Formula & Symmetry & System & Theory & Remark & Result & lab value \\
\hline
Ta$_4$NbC$_4$ & I4/m, No. 87 & - & r2SCAN & - & magnetic moment per atom 0.0 Bohr magnetons per atom & - \\
tau-Co$_{21}$Al$_2$B$_6$ & - & - & r2SCAN & - & G-modulus 93 GPa; Young's modulus E 245 GPa & - \\
Hf$_2$ZrN & C2/c, No. 15 & (100) slab & r2SCAN & - & surface energy per unit area 2.1 J/m^2 & - \\
Ta$_2$ZnGa$_5$ & P$\bar{4}$m2, No. 115 & (113) slab & r2SCAN & - & surface energy per unit area 1.7 J/m^2 & - \\
TlLa$_5$Se$_8$ & I$\bar{4}$, No. 82 & - & HSE06 & - & computed minimum direct band gap 2.28 eV & - \\
K$_2$NaAlP$_2$ & Ibam, No. 72 & (010) slab & r²SCAN+rVV10 & - & electron affinity (semilocal DFT) -0.14 eV; ionization potential (semilocal DFT) 2.00 eV & - \\
Na3VSe4 & I-43m & - & r2SCAN & - & G-modulus 3.4 GPa; Young's modulus E 9.7 GPa & - \\
LaYO$_2$(O$_2$) & Cm, No. 8 & (010) slab & r2SCAN & a learned potential puts a cut that couldn't be used 0.33 J/m² lower & electron affinity (semilocal DFT) 0.60 eV; ionization potential (semilocal DFT) 4.70 eV & - \\
Ca2MnAlO5 & Ima2 & (010) surface & r2SCAN & on (010), nearest to Al and O & energy barrier for H$_2$ dissociation from the molecularly adsorbed state (r²SCAN) 0.29 eV; kinetic barrier to dissociative adsorption of H$_2$ gas with the r2SCAN meta-GGA 0.13 eV; TS energy for H$_2$ bond scission calculated with the r2SCAN meta-GGA 0.13 eV & - \\
Zr5Sn3S & P63/mcm & (11-22) surface & PET-MAD, on structures that it relaxed and DFT didn't & on (11−22), with the saddle 1.31 eV below the gas & dissociative adsorption barrier of gas-phase N$_2$ (MLIP, on MLIP-relaxed structures) 0.00 eV & - \\
Ag$_2$TeS$_3$ & Cc, No. 9 & - & HSE06 & - & computed minimum direct band gap 1.97 eV; computed band-gap energy (incl. SOC) 1.94 eV & - \\
GdY3Te4I4 & Cmm2 & - & r2SCAN & - & theoretical density 4.93 g/cm³; energy above the lowest-energy combination of other phases 1 meV/atom; cohesive energy (E$_{coh}$) 4.21 eV/atom & - \\
Ca$_7$Mg(O$_2$)$_8$ & P1, No. 1 & - & r²SCAN0 & - & formation energy per atom -2.1 eV/atom & - \\
Mo13O33 & P1 & - & r²SCAN+U & - & volume per atom 13 Å³/atom & - \\
scheelite-type dysprosium niobate & - & - & HSE06 & 4f levels left out & computed VBM–CBM gap 5.5 eV & DyNbO4 (monoclinic fergusonite, C2/c): band gap = 4.9 eV (powder, 300 K, diffuse reflectance) \\
Ca$_6$GaN$_5$ & P6$_3$/mcm, No. 193 & - & HSE06 & - & computed VBM–CBM gap 1.6 eV & - \\